DFT results

r2SCANh gives Bi4Ge5O18Pb (P1) a calculated least direct gap of 3.26 eV, a calculated band gap with spin-orbit coupling of 3.21 eV, a density of 6.61 g/cm³ and an energy above competing phases of 57 meV/atom.
HSE06+D3 gives InSiTe3 (R-3) a calculated least direct gap of 1.28 eV and a density of 6.03 g/cm³.
r2SCANh predicts that Be9C3N2 (Pnnm) has a calculated least direct gap of 2.53 eV, a density of 2.55 g/cm³ and an energy above competing phases of 46 meV/atom.
HSE06 predicts that KBiO3 (R-3c) has a calculated least direct gap of 2.74 eV and a calculated band gap with spin-orbit coupling of 2.69 eV. Experiment gives KBiO3 (phase not stated) a band gap of 2.04 eV.
HSE06 gives marcasite-type NiSe2 (Pnnm) a calculated least direct gap of 1.60 eV and a calculated band gap with spin-orbit coupling of 1.22 eV.
HSE06 gives F2SSr2 (I4/mmm) a calculated least direct gap of 4.79 eV.
HSE06 predicts that Ca2HfO4 (Pmc2_1) has a calculated least direct gap of 5.96 eV.
HSE06 predicts that AsKTe2Y2 (P-3m1) has a calculated least direct gap of 2.04 eV and a calculated band gap with spin-orbit coupling of 0.57 eV.
r2SCAN+rVV10 predicts that Ge4TeSe3 (Pmn21) has a calculated least direct gap of 0.76 eV.
HSE06 gives Lu3AlO6 (R-3) a calculated least direct gap of 6.31 eV and a calculated band gap with spin-orbit coupling of 6.11 eV.
HSE06 predicts that O6Sn4Ti (P-42_1c) has a calculated least direct gap of 1.91 eV.
HSE06 gives Mg2O4Pd (P4_122) a calculated least direct gap of 3.38 eV and a calculated band gap with spin-orbit coupling of 3.35 eV.
HSE06 gives BiBr2CaFO (P4/nmm) a calculated least direct gap of 3.65 eV.
HSE06 gives BaLa2O4 (P3m1) a calculated least direct gap of 4.40 eV.
HSE06 gives MgGa2Se4 (I-4) a calculated least direct gap of 2.91 eV and a calculated band gap with spin-orbit coupling of 2.77 eV. In experiments on it, the band gap is 2.96 eV (defect chalcopyrite-like, tetragonal, powder, 300 K, UV-Vis-NIR diffuse reflectance).
HSE06 gives FLi2NaS (P3m1) a calculated least direct gap of 4.13 eV.
HSE06 predicts that Na2O13Si6 (P2_1/c) has a calculated least direct gap of 6.79 eV.
HSE06 predicts that Se8S (C2) has a calculated least direct gap of 1.89 eV and a calculated band gap with spin-orbit coupling of 1.70 eV.
r2SCAN+rVV10 predicts that As2Os2SeTe (P2_1) has a calculated least direct gap of 1.31 eV.
r2SCANh predicts that α-PbO2-type F2Mn has a calculated least direct gap of 4.43 eV, a density of 4.04 g/cm³ and an energy above competing phases of -209 meV/atom. In experiments on it, the density is 3.99 g/cm³ (orthorhombic high-pressure phase (II), X-ray density, X-ray diffraction). In experiments on F2Mn (rutile, P42/mnm), the band gap is 9.0 eV.
HSEsol gives F12H12KN3Sn4 (P1) a calculated least direct gap of 4.64 eV, a calculated band gap with spin-orbit coupling of 4.62 eV, a density of 3.28 g/cm³ and an energy above competing phases of 14 meV/atom.
r2SCAN+D4 gives Bi2Ge3Se6 (Cm) a calculated least direct gap of 0.67 eV.
HSE06 gives CaMnO3 (Pnma) a calculated least direct gap of 2.64 eV, a density of 4.67 g/cm³ and an energy above competing phases of 30 meV/atom. Measurements on CaMnO3 (Pnma) find an optical gap of 1.55 eV (at room temperature, from the onset of optical conductivity).
r2SCAN gives B7F12Hf2N7Rb4 (P3) a calculated least direct gap of 5.24 eV.